Computed values

r²SCAN run on BaLaAuTe3 (Cmcm), neutral Au-on-La antisite, 36-atom cell finished: computed widest gap near the Fermi level = 1.129 eV, computed gap between filled and empty levels = 0.000 eV
AM05 run on ZnAs2 (I4_122, no. 98) finished: computed widest gap near the Fermi level = 0.250 eV, computed gap between filled and empty levels = 0.250 eV; vs expt.: ZnAs2 (monoclinic, P21/c): band gap = 1.05 eV (exciton optical spectroscopy)
GGA-PBEsol run on ilmenite CdSnO3, N(O) defect, 1 in every 24 substituted finished: computed widest gap near the Fermi level = 0.463 eV, computed gap between filled and empty levels = 0.463 eV; vs expt.: undoped CdSnO3 (ilmenite, R-3): band gap = 3.07 eV
HSE run on Pb7S3Se4 (Cm), Cl substituting for Se (site 1 of 4), 1 in 12 finished: computed widest gap near the Fermi level = 0.813 eV, computed gap between filled and empty levels = 0.000 eV
HSE run on La4Zr3O12 (R-3), Cl substituting for O (4-fold site), 1 in 24 finished: computed widest gap near the Fermi level = 4.968 eV, computed gap between filled and empty levels = 0.000 eV, net spin moment of the cell = 1 μB, largest spin moment on one atom = 0.141 μB
mBEEF run on MgB2GeO6 (R-3, no. 148) finished: computed widest gap near the Fermi level = 5.441 eV, computed gap between filled and empty levels = 5.441 eV
HSE run on Rb4RhO5 (I4, no. 79), N(O) defect (site 1 of 2), 1 in every 15 substituted finished: computed widest gap near the Fermi level = 1.915 eV, computed gap between filled and empty levels = 1.915 eV, net spin moment of the cell = 6 μB, largest spin moment on one atom = 1.443 μB
r²SCAN run on Ba3SrNb2O9 (P-3m1, no. 164), Au(Nb) defect, 1 in every 4 substituted finished: computed widest gap near the Fermi level = 2.381 eV, computed gap between filled and empty levels = 2.381 eV
GGA-PBEsol run on wurtzite-stannite Cu2ZnSiSe4, Pb(Cu) defect, 1 in every 8 substituted finished: computed widest gap near the Fermi level = 0.591 eV, computed gap between filled and empty levels = 0.000 eV; vs expt.: undoped Cu2ZnSiSe4 (wurtz-stannite, Pmn21): band gap = 2.2 eV (indirect, E parallel to c, extrapolated to 0 K)
HSE run on Fr2HCl (R-3m, no. 166) finished: computed widest gap near the Fermi level = 3.807 eV, computed gap between filled and empty levels = 3.807 eV
HSE run on CsLaTe2 (R-3m, no. 166) finished: computed widest gap near the Fermi level = 2.388 eV, computed gap between filled and empty levels = 2.388 eV
GGA-PBEsol run on NaIn2BiI6 (R3, no. 146) finished: computed widest gap near the Fermi level = 1.664 eV, computed gap between filled and empty levels = 1.664 eV
HLE17 run on RbKPdC2 (P3m1, no. 156) finished: computed widest gap near the Fermi level = 2.418 eV, computed gap between filled and empty levels = 2.418 eV
r²SCAN run on MgS (Pmmn, no. 59), Ca(Mg) defect (site 2 of 2), 1 in every 24 substituted finished: computed widest gap near the Fermi level = 3.962 eV, computed gap between filled and empty levels = 3.962 eV
r2SCAN+D3(BJ)-ATM run on MgLa2TiO6 (C2/m, no. 12), V(O)⁰ defect (5-fold site), 30-atom supercell finished: computed widest gap near the Fermi level = 2.815 eV, computed gap between filled and empty levels = 0.575 eV
HSE run on Cd8Zn8SeO15 (R3m, no. 160) finished: computed widest gap near the Fermi level = 0.291 eV, computed gap between filled and empty levels = 0.291 eV, largest spin moment on one atom = 0.000 μB
DD-RSH-CAM run on Sc6ZnGeN8 (P-42m, no. 111), As(N) defect (next to 1 Ge and 3 Sc), 1 in every 16 substituted finished: computed widest gap near the Fermi level = 2.804 eV, computed gap between filled and empty levels = 2.804 eV
HSE run on In2Ga2Al3Sb7 (P1), Te substituting for Sb (site 3 of 7), 1 in 14 finished: computed widest gap near the Fermi level = 0.893 eV, computed gap between filled and empty levels = 0.000 eV
r2SCAN+rVV10 run on GeSiO4 (Cmmm, no. 65), P(O) defect (next to 2 Ge and 1 Si), 1 in every 32 substituted finished: computed widest gap near the Fermi level = 1.895 eV, computed gap between filled and empty levels = 1.895 eV
ωB97X run on Mo4S3Se2Te3 (Pm, no. 6), S(Te)⁰ defect (site 3 of 3), 24-atom supercell finished: computed widest gap near the Fermi level = 5.682 eV, computed gap between filled and empty levels = 5.682 eV
evGW@r2SCAN run on MgZn2S2Se (Cm, no. 8), Te(S) defect (next to 1 Mg and 3 Zn), 1 in every 12 substituted finished: computed widest gap near the Fermi level = 3.709 eV, computed gap between filled and empty levels = 3.709 eV
HSE run on In5Al2NP6 (Cm, no. 8), Cd(In) defect (site 1 of 5), with 20% cadmium finished: computed widest gap near the Fermi level = 1.386 eV, computed gap between filled and empty levels = 0.000 eV
HISS run on In7Te10 (R32, no. 155) finished: computed widest gap near the Fermi level = 2.023 eV, computed gap between filled and empty levels = 2.023 eV
r²SCAN run on Nb4Rh5As5 (I-4, no. 82) finished: computed widest gap near the Fermi level = 0.989 eV, computed gap between filled and empty levels = 0.989 eV